First-principles data

## Ta2Co in I4/mcm, -1% biaxial strain in the (001) plane
HSE06 results
remark: without LO-TO splitting
highest zone-center phonon frequency: 325 cm-1

## Ca₃SeC₃ in Cmmm, uniaxial [010] strain of +1%
PBEsol+D4 results
remark: without LO-TO splitting
highest zone-center phonon frequency: 1669 cm-1

## LaPdZnGe2 in I-4m2
PET-OMAD-S (machine-learned potential) results
remark: without LO-TO splitting
highest zone-center phonon frequency: 235 cm-1

## ZrAs₂O₆F₂ in P3̄m1, cell parameters taken from ZrP₂O₆F₂
SevenNet-0+D3(BJ) (machine-learned potential) results
remark: without LO-TO splitting
highest zone-center phonon frequency: 1029 cm-1

## Zn₄S₃Te in R3m, uniaxial [0001] strain of -4.5%
PBE0 results
remark: without LO-TO splitting
highest zone-center phonon frequency: 352 cm-1

## Zr₂N₂Se in P6₃/mmc, +1% biaxial strain parallel to (0001)
HISS results
remark: without LO-TO splitting
highest zone-center phonon frequency: 707 cm-1

## h-BN in P63/mmc, +0.75% uniaxial strain along [1-100]
rVV10 results
remark: without LO-TO splitting
highest zone-center phonon frequency: 1315 cm-1
lab value: unstrained BN (hexagonal, AA' stacking, P63/mmc): highest zone-centre phonon 1366 cm⁻¹ (Raman spectroscopy)

## Ga5N3As2 in R3m, +2% biaxial strain in the (10-10) plane
CHGNet 0.3.0 (machine-learned potential) results
remark: without LO-TO splitting
highest zone-center phonon frequency: 506 cm-1

## Al₃NbTi₂ in Cmmm
PBEsol results
remark: without LO-TO splitting
highest zone-center phonon frequency: 320 cm-1

## GaAuTe₂ in I4̄2d, uniaxial [110] strain of +1.2%
PBEsol results
remark: without LO-TO splitting
highest zone-center phonon frequency: 196 cm-1

## ZnHgSe₂ in Cm, 2 GPa
PBEsol results
remark: without LO-TO splitting
highest zone-center phonon frequency: 229 cm-1

## Mg2GeO4 in Imma, +2% uniaxial strain along [001], other dimensions held
PBEsol results
remark: without LO-TO splitting
highest zone-center phonon frequency: 759 cm-1
lab value: unstrained Mg2GeO4 (Fd-3m): highest zone-centre phonon 777 cm⁻¹ (powder, Raman)

## Rb₃OI in Pm3̄m
LDA results
remark: without LO-TO splitting
highest zone-center phonon frequency: 181 cm-1

## In3Ga2P2As3 in C2, on the lattice of In3Ga2P2Sb3
r2SCAN results
remark: without LO-TO splitting
highest zone-center phonon frequency: 282 cm-1

## Ir2NiPt2 in R-3m
PET-OMat-S (machine-learned potential) results
remark: without LO-TO splitting
highest zone-center phonon frequency: 242 cm-1

## PdMnHf₂ in Fm3̄m
HSE06 results
remark: without LO-TO splitting
highest zone-center phonon frequency: 193 cm-1

## Al₂ZnS₄ in P4̄2m
r2SCAN results
remark: without LO-TO splitting
highest zone-center phonon frequency: 478 cm-1

## LaPtGe2Al in I4mm, on the lattice of LaPtGe2Si
PBEsol results
remark: without LO-TO splitting
highest zone-center phonon frequency: 375 cm-1

## Zn₂Pd₃Ti in P4/mmm
PBEsol results
remark: without LO-TO splitting
highest zone-center phonon frequency: 258 cm-1

## Al₂CuPt₃ in P3m1
PBEsol results
remark: without LO-TO splitting
highest zone-center phonon frequency: 393 cm-1

## AlYO₃ in Pnma, 3 GPa
r2SCAN results
remark: without LO-TO splitting
highest zone-center phonon frequency: 754 cm-1

## Pd2Au2Zn in I4/mmm
PET-OMat-S (machine-learned potential) results
remark: without LO-TO splitting
highest zone-center phonon frequency: 203 cm-1

## Au₃Rb₂KCs₃F₃ in Cm
PET-MAD-S 1.6 (machine-learned potential) results
remark: without LO-TO splitting
highest zone-center phonon frequency: 201 cm-1

## Al4P3As in R3m, at 8 GPa
PBEsol results
remark: without LO-TO splitting
highest zone-center phonon frequency: 496 cm-1